1. HgTe (space group F-43m), -2.4% biaxial strain in the (001) plane: PET-MAD-S 1.6+D3(BJ) (machine-learned potential) volume 34.4 Å³ per atom [experiment: unstrained HgTe (F-43m): volume 33.50 Å³/atom (diffraction)]